Calculated properties

orthorhombic Mo-Co-Pt compound MoCo5Pt6 (Immm, #71), under 2 GPa pressure; EAM (force field); cell volume per atom: 13.2 Å3/atom
orthorhombic perovskite CaZrO3, under 4 GPa pressure; hybrid DFT (HSE06); cell volume per atom: 12.6 Å3/atom [experiment: CaZrO3 (Pnma) at ambient pressure: volume 12.87 Å³/atom (diffraction)]
orthorhombic HCl (Pnma, #62); rev-vdW-DF2 (remark: doubtful: two programs disagree under rev-vdW-DF2); cell volume per atom: 18.4 Å3/atom [experiment: HCl (Cmc21): volume 19.77 Å³/atom (diffraction)]
monoclinic Sn5SSe4 (C2/m, #12), under 6 GPa pressure; SevenNet-0 (machine-learned potential); cell volume per atom: 24.6 Å3/atom
monoclinic As4Te5 (P2_1/m, #11), under 1 GPa pressure; PET-OMAD-S+D3(BJ) (machine-learned potential); cell volume per atom: 26.1 Å3/atom
Ga2TeSe (P63mc), -0.8% biaxial strain in the (0001) plane; rev-vdW-DF2; cell volume per atom: 27.6 Å3/atom
monoclinic manganese phosphide (Mn4P3) (C2/m, #12), under 9 GPa pressure; DFT (PBEsol); cell volume per atom: 10.8 Å3/atom
triclinic C14H10Br4FeS9 (P-1, #2); rVV10; cell volume per atom: 15.7 Å3/atom [experiment: volume 16.32 Å³/atom (296 K, diffraction)]
Ta5Rh (Cmmm), +1% uniaxial strain along [100]; BEEF-vdW; cell volume per atom: 17.6 Å3/atom
α′-Ag3In (Pm-3m); SevenNet-l3i5 (machine-learned potential); cell volume per atom: 19.1 Å3/atom [experiment: volume 17.79 Å³/atom (diffraction)]
rhombohedral copper aluminum sulfide (CuAlS2) (R-3m, #166); DFT (r2SCAN); cell volume per atom: 18.5 Å3/atom [experiment: CuAlS2 (I-42d): volume 18.57 Å³/atom (diffraction)]
Cu4Ga (I4/m); DFT (PBEsol); cell volume per atom: 12.0 Å3/atom
rhombohedral iron nitride (Fe3N2) (R-3c, #167), parallel (FM) spin order; AM05; cell volume per atom: 8.4 Å3/atom
tetragonal mercury chloride (HgCl) (I4/mmm, #139); r²SCAN+rVV10; cell volume per atom: 27.0 Å3/atom [experiment: volume 27.35 Å³/atom (diffraction)]
ScRhSnAl4 (P4/mmm), -1% biaxial strain in the (100) plane; DFT (PBEsol); cell volume per atom: 17.4 Å3/atom
tetragonal Nb-Ru-Zn compound Nb8Ru3Zn (P4/mmm, #123); BEEF-vdW; cell volume per atom: 16.8 Å3/atom
zinc-blende HgSe (F-43m); vdW-DF3-opt1; cell volume per atom: 29.4 Å3/atom [experiment: volume 27.98 Å³/atom (diffraction)]
tetragonal Nb-Pt-Zn compound NbPt5Zn2 (I4/mmm, #139), -1% biaxial strain parallel to (001); DFT (r2SCAN); cell volume per atom: 14.9 Å3/atom
orthoenstatite MgSiO3; DFT (r2SCAN); cell volume per atom: 10.4 Å3/atom [experiment: volume 10.41 Å³/atom (diffraction)]
Pb2SnHg2Te5 (R3m); DFT (PBEsol); cell volume per atom: 30.3 Å3/atom
monoclinic ScBr2I (C2/m, #12), +1.2% biaxial strain parallel to (001); rev-vdW-DF2; cell volume per atom: 33.5 Å3/atom
orthorhombic Hg-Li compound Hg9Li (Pmmm, #47); DFT (r2SCAN); cell volume per atom: 24.5 Å3/atom
Ti2Ir (Fd-3m), -1.2% biaxial strain in the (111) plane; DFT (r2SCAN); cell volume per atom: 16.3 Å3/atom
tetragonal Nb-Re compound Nb4Re (I4/m, #87); PET-OMat-S (machine-learned potential); cell volume per atom: 17.5 Å3/atom